Experiment gives AlP (F-43m) a thermal conductivity of 0.9 W/(cm K) (300 K).
Q: What does PET-OMAD-S+D3(BJ) (machine-learned potential) give for zinc-blende AlP (space group F-43m)?
A: The mean lattice thermal conductivity at 300 K is 91.68 W/(m K) and the mean lattice thermal conductivity at 300 K with a single isotope of each element is 91.68 W/(m K).

When unstrained LaAlO3 (R-3c) is measured, the thermal conductivity is 11.5 W/(m K) (295 K, dc heated bar), the thermal conductivity is 0.32 W/(cm K) (single crystal, substrate at superconducting YBCO bolometer operating temperature) and the thermal conductivity is 9 W/(m K) (295 K).
Q: What does DFT-PBEsol give for rhombohedral LaAlO3 (-0.5% biaxial strain in the (0001) plane)?
A: The mean lattice thermal conductivity at 300 K is 7.394 W/(m K), the lattice thermal conductivity across the c axis at 300 K is 6.789 W/(m K), the lattice thermal conductivity along the c axis at 300 K is 8.604 W/(m K) and the mean lattice thermal conductivity at 300 K with a single isotope of each element is 7.401 W/(m K).

Experiment gives AlAs (F-43m) a thermal conductivity of 84 W/(m K) (bulk, approximate value).
Q: What does DFT-PBEsol give for zinc-blende AlAs (space group F-43m)?
A: The mean lattice thermal conductivity at 300 K is 73.38 W/(m K) and the mean lattice thermal conductivity at 300 K with a single isotope of each element is 73.38 W/(m K).

Q: What does PET-OMat-S+D3(BJ) (machine-learned potential) give for delafossite CuGaO2 (+2.4% uniaxial strain along [0001])?
A: The mean lattice thermal conductivity at 300 K is 21.81 W/(m K), the lattice thermal conductivity across the c axis at 300 K is 16.36 W/(m K), the lattice thermal conductivity along the c axis at 300 K is 32.70 W/(m K) and the mean lattice thermal conductivity at 300 K with a single isotope of each element is 22.14 W/(m K).